DFT results

Crystal; Space group; Case; Functional; Remark; Result; experiment
rock-salt lead selenide; -; initial structure: Pnma; GFN1-xTB (tight binding); -; ΔE relative to the B1 phase 14.12 meV/atom; -
Cu2O; Pn-3m; +1.5% uniaxial strain along [001], other dimensions held; MACE-MPA-0+D3(BJ) (machine-learned potential); -; "total energy per atom referenced to zero strain 1.285 meV/atom; applied uniaxial stress (σ > 0 for tension) 2.103 GPa"; -
ordered In0.5Sc0.5N; P4/mmm; -; PBEsol; doubtful; "mean electronic dielectric constant ε_∞ 11.08; static refractive index n(0) averaged over directions 3.328"; -
intermetallic Fe6PtNi; P4/mmm; -; PBEsol; doubtful; c-axis length 6.166 Å; -
CuPt-ordered InGaAs2; R3m; -; HSEsol; -; calculated band gap 0.4 eV; Ga0.5In0.5As (alloy): band gap 0.8 eV (polycrystal, 100 K, direct, n = 5e16 to 2.5e18 cm-3, photoconductivity)
YLaSi2O7; C2; fixed YLuSi2O7 cell; PBE; -; directionally averaged hole effective mass (harmonic mean) 1.380 m_0; -
intermetallic Ag2CuSn; P21/m; biaxially strained by +1.5% in the (100) plane; LDA; -; "DOS(E_F) 0.258 states/eV per atom; total energy per atom referenced to zero strain 2.884 meV/atom; half-trace of the in-plane stress tensor (compression negative) 1.858 GPa"; -
hexagonal Co2Ge; P63/mmc; at 6 GPa; PBE; -; "cell length a 3.967 Å; c-axis length 4.951 Å; calculated density 9.377 g/cm^3; average nearest-neighbor distance 2.352 Å; shortest Co–X distance (X in the first shell) 2.290 Å; maximum distance from Co to its first-shell neighbors 2.603 Å"; "Co2Ge (P63/mmc) at ambient pressure: a = 3.914, c = 5.004 Å (X-ray diffraction); Co2Ge (hexagonal, P63/mmc) at ambient pressure: density 8.91 g/cm³ (theoretical)"
Sn4GeSiO8; P3m1; -; LDA; -; directionally averaged hole effective mass (harmonic mean) 0.920 m_0; -
CoPt2NiSi4 (cobalt platinum nickel silicide); Pm; biaxially strained by -1% in the (010) plane; MACE-MPA-0 (machine-learned potential); -; average volume per atom 13 A^3/atom; -
Sn3Ge2C9; R3m; -; PET-OMat-S (machine-learned potential); -; lowest optical-branch frequency at the BZ center (negative for an imaginary mode) 32.21 cm^-1; -
intermetallic Fe7Co; Im-3m; -; MEAM (force field); -; average volume per atom 12 A^3/atom; -
GaVO4 (gallium vanadate); Pmc21; biaxially strained by -3% in the (001) plane; PBE; -; "total energy per atom referenced to zero strain 14.29 meV/atom; half-trace of the in-plane stress tensor (compression negative) -6.562 GPa"; -
A-type Y2O3; P-3m1; -; PBE; -; "lowest optical-branch frequency at the BZ center (negative for an imaginary mode) 133.2 cm^-1; mean electronic dielectric constant ε_∞ 4.426; static refractive index n(0) averaged over directions 2.104; n_e − n_o -0.049"; Y2O3 (Ia-3): electronic permittivity 3.72 (square of refractive index), refractive index 1.92 (at 589 nm)
ZrPtSi (zirconium platinum silicide); F-43m; biaxially strained by -0.5% in the (001) plane; LDA; without LO-TO splitting; highest optical phonon frequency at Γ 274 cm^-1; -
α-gallium(III) oxide; -; -; PBE; -; average volume per atom 10 A^3/atom; Ga2O3 (C2/m): volume 10.44 Å³/atom (273 K, diffraction)
W2MoO9 (tungsten molybdenum oxide); Cmmm; -2% axial strain in the [010] direction; PBE; -; "total energy per atom referenced to zero strain 6.633 meV/atom; applied uniaxial stress (σ > 0 for tension) -6.964 GPa"; -
SiGeO4; P1; at 4 GPa; PBE; -; electron effective mass 0.67 m_0; -
BiSeCl (bismuth selenochloride); Pnma; -; GLLB-SC; -; calculated E_g^dir 3.025 eV; -
CaNiGeH; P4/nmm; biaxially strained by +1% in the (100) plane; LDA; -; DOS within ~0.2 eV of E_F 0.355 states/eV per atom; -
SiO2 (silica); P6322; biaxially strained by +1.5% in the (11-20) plane; PBE; -; "cell length a 5.156 Å; c-axis length 8.758 Å; calculated density 1.996 g/cm^3; average nearest-neighbor distance 1.626 Å; shortest Si–X distance (X in the first shell) 1.625 Å; maximum distance from Si to its first-shell neighbors 1.629 Å"; "unstrained SiO2 (LHP tridymite, P6322): a = 5.05, c = 8.26 Å (high-temperature phase, listed with 400 C); unstrained SiO2 (amorphous, fused quartz fiber): density 2.2 g/cm³"
Ge2SiN4; P21/m; +2% [100] uniaxial strain, lateral dimensions fixed; HSE06@PBE; -; calculated band gap 4.0 eV; -
In2GaP3 (indium gallium phosphide); I-4m2; biaxially strained by -2% in the (001) plane; PBEsol; -; lowest optical-branch frequency at the BZ center (negative for an imaginary mode) 59.24 cm^-1; -
CrMoN2 (chromium molybdenum nitride); P-3m1; biaxially strained by -3% in the (10-10) plane; PBE; doubtful; average volume per atom 9 A^3/atom; -